Calculated properties

GW (G0W0@PBEsol) run on C₁₈Br₆ (Fdd2), at 4.5 GPa finished: calculated band gap = 1.92 eV
PBEsol+D3(BJ) run on TlNa₂PO₄ (I-42m) finished: calculated smallest direct gap = 3.417 eV
MACE-MPA-0 (machine-learned potential) run on FeKO₆I (P312), at 5 GPa finished: volume = 14.2 Å³ per atom
r2SCAN meta-GGA run on Ag₄Mo (I4/mmm) finished: density = 10.49 g/cm³, mean distance to the nearest neighbour = 2.764 Å, lattice constant a = 2.764 Å, lattice constant c = 21.86 Å, mean distance from the Ag site to its 12 nearest neighbours = 2.877 Å
HSE06 hybrid DFT run on LuNa₃Cl₆ (R-3) finished: calculated band gap = 6.87 eV
PBEsol+SOC run on NiCo₃ (P-6m2), +0.5% biaxial strain in the (0001) plane finished: net moment = 1.38 μB per atom
r2SCAN meta-GGA run on CrZrNbN3 (I4mm) (remark: doubtful) finished: volume = 10.8 Å³ per atom
r2SCAN meta-GGA run on LaLuSb2 (P4/mmm) finished: volume = 31.9 Å³ per atom
r2SCAN meta-GGA run on Cr6SnP (Pm-3) (remark: doubtful) finished: mean distance to the nearest neighbour = 2.139 Å, mean distance from the Sn site to its 12 nearest neighbours = 2.659 Å
HSE06+D3 run on C₄H₁₂I₆O₄Ta₂ (P-1) finished: calculated band gap = 2.39 eV
HSEsol run on AgLi₂NaI₄ (Ama2) (remark: doubtful: it includes the strain energy of another functional's geometry) finished: energy relative to the I-42m order = -0.761 meV/atom
GGA-PBEsol run on Cd₂BaCs₂S₄ (C2/m) finished: mean electron mass = 0.28 electron masses
GGA-PBEsol run on VInBaF₆ (P3m1), spins up-up-down finished: net moment = 0.07 μB per atom
rVV10 run on C6H5ClN2 (P-1) finished: calculated smallest direct gap = 2.213 eV
GGA-PBEsol run on GaCoY₃S₇ (P6₃), spins alternating (0001) planes finished: largest spin moment on one atom = 1.280 μB, energy relative to the ferromagnetic start = -7.86 meV per Co atom
rMS-RPBEl run on copper gallium telluride (CuGaTe₂) (Pm), -0.8% biaxial strain in the (001) plane finished: calculated band gap = 0.00 eV [observed: unstrained CuGaTe2 (I-42d): band gap 1.2 eV]
EAM (force field) run on AlPt₂Pd₂ (I4/mmm), +3% uniaxial strain along [100], other dimensions held finished: energy relative to the unstrained cell = 10.50 meV/atom, uniaxial stress, positive in tension = 6.719 GPa
r2SCAN meta-GGA run on In₂Co₂Ir₂ZrHf (P-4m2) finished: bulk modulus = 176 GPa
rVV10 run on Pd₆CoFe (P4/mmm), -0.75% biaxial strain in the (001) plane finished: density of states within about 0.2 eV of the Fermi level = 1.190 states/eV per atom, spin polarisation near the Fermi level = -60.64 %, largest spin moment on one atom = 3.288 μB, magnetocrystalline anisotropy (positive for an easy axis) = 0.016 meV/atom, magnetocrystalline anisotropy per volume (positive for an easy axis) = 0.174 MJ/m³, orbital moment of the most magnetic element = 0.083 μB
r2SCAN meta-GGA run on lithium orthotantalate (Li₃TaO₄) (Pmn2₁), at 5 GPa finished: mean electron mass = 1.04 electron masses
r2SCAN meta-GGA run on CrMo₈ (I4/mmm), -1% biaxial strain in the (001) plane finished: lattice constant a = 9.263 Å, lattice constant c = 3.144 Å, density = 10.09 g/cm³, mean distance to the nearest neighbour = 2.667 Å, shortest distance from Mo to its first shell of neighbours = 2.657 Å, longest distance from Mo to its first shell of neighbours = 3.144 Å
SevenNet-l3i5 (machine-learned potential) run on BaSr3Ce2O6 (C2) finished: shear modulus (Hill average) = 44.94 GPa, Young's modulus (Hill average) = 115.2 GPa, Poisson's ratio (Hill average) = 0.281, longitudinal speed of sound in a polycrystal = 4.919 km/s, transverse speed of sound in a polycrystal = 2.713 km/s, elastic Debye temperature = 346.1 K
rSCAN run on CoCdCsH₆ (P312), at 6 GPa finished: calculated smallest direct gap = 2.314 eV
TASK run on Nb₂GaAlO₈ (Cm), +0.5% uniaxial strain along [001] finished: calculated band gap = 4.36 eV
HSE06 hybrid DFT run on Mn₂YLaCSi₂ (Cm) finished: volume = 16.8 Å³ per atom
PET-MAD-S 1.6+D3(BJ) (machine-learned potential) run on C10H8BCl2N2 (P-1) finished: volume = 11.3 Å³ per atom [observed: volume 11.18 Å³/atom (100 K, diffraction)]
r²SCAN+D3(BJ) run on carbon dioxide (CO₂) (P4₂/mnm), at 1.5 GPa (remark: doubtful) finished: lattice constant a = 4.061 Å
PET-OMat-S (machine-learned potential) run on RhCo₅Mo₂ (Amm2), +2% biaxial strain in the (010) plane finished: volume = 12.3 Å³ per atom
G0W0+BSE run on MoSc₂O₆ (I-42m) finished: binding energy of the lowest direct exciton = 0.982 eV, energy of the lowest bright exciton = 4.959 eV, refractive index at 589 nm with excitons = 2.177
vdW-DF run on cesium hexafluoronickelate(IV) (Cs₂NiF₆) (Fm-3m) finished: volume = 19.8 Å³ per atom
HSE06 hybrid DFT run on Ni₁₄MoV (Imm2) (remark: doubtful: it includes the strain energy of another functional's geometry) finished: energy of formation = 0.17 eV per atom
SCAN+rVV10 run on GdBaS₂ (R-3m), -2.4% biaxial strain in the (0001) plane finished: net moment = 1.79 μB per atom